Computed values

| Compound | Symmetry | Case | Method | Remark | Result | measured |
|---|---|---|---|---|---|---|
| Ga2Ni2Sr | - | (101) surface slab, roughly 12 angstroms thick, using the ordered phase's crystallographic axes, outermost gallium atoms replaced by indium | GGA-PBEsol | doubtful | density of electronic states g(E) within roughly 0.2 eV on either side of the Fermi level 0.567 states/eV per atom | - |
| CaAg2Se2 | P-3m1 | (11-20) surface, 8.6 Å film | LDA | doubtful: it includes the strain energy of another functional's geometry | surface formation energy 0.64 J/m² | - |
| LaCoAl | C2/m | (010) surface, 4.4 Å film | WC | doubtful: it includes the strain energy of another functional's geometry | surface formation energy 1.47 J/m² | - |
| Sn2TiS4Te2 | Cm | - | r2SCAN+D3(BJ) | - | density of electronic states g(E) within roughly 0.4 eV on either side of the Fermi level 0.212 states/eV per atom; modulus of rigidity (Hill average) 10.99 GPa; isotropic Young's modulus in the Voigt–Reuss–Hill (VRH) scheme 28.91 GPa; highest Γ-point phonon frequency of the simulation cell 347.5 cm⁻¹; ν (Hill average) 0.316 | - |
| α-PbO2-type SnO2 | - | - | HSE | - | theoretical max. energy gap near EF 3.223 eV; theoretical HOMO-LUMO gap 3.223 eV | SnO2 (Pbcn): band gap 3.74 eV (film, optical transmission) |
| Mo2NbTa | P4/mmm | - | PET-MAD-S 1.6 (machine-learned potential) | - | ΔHf -0.15 eV/atom | - |
| InAl5As6 | C2 | - | PET-OMAD-S (machine-learned potential) | - | θD from elastic constants 331.7 K | - |
| AlGa5As5Sb | Pm | neutral point defect O(i), 24-atom cell, chemical potentials of the pure elements | SevenNet-0 (machine-learned potential) | - | defect formation enthalpy ΔHf -1.30 eV | - |
| LaSO | Cmce | - | HSE06@PBE | - | theoretical VBM–CBM gap 2.47 eV | band gap 2.56 eV (powder, diffuse reflectance) |
| SnGaPd2Sr | P4/nmm | neutral point defect V(Pd) (4-fold site), 30-atom host supercell | GGA-PBEsol | - | avg. 1NN radial relaxation around the defect (+ outward, − inward) -0.181 Å; maximum host-atom displacement 0.214 Å | - |
| Nb2WSi2 | P4/mbm | (100) surface, 13.1 Å film | GGA-PBEsol | - | workfunction 4.47 eV | - |
| Ni4PtCo2Fe7 | P2/m | point defect Cu(Co), 1/4 substitution | GGA-PBEsol | - | energy of substitution 0.02 eV | - |
| PdScLiGe | F-43m | - | r²SCAN | - | ΔHf -0.81 eV/atom | - |
| cubic Laves phase Co2Zr | - | point defect Y(Zr), 1/8 substitution | GGA-PBEsol | - | energy of substitution 0.67 eV | - |
| GeSiO4 | P-421m | - | r²SCAN | - | ΔHf -2.37 eV/atom | - |
| Mg2SbAsTe4Br2 | Cm | - | MACE-MPA-0 (machine-learned potential) | - | volume per atom 33.4 Å^3/atom | - |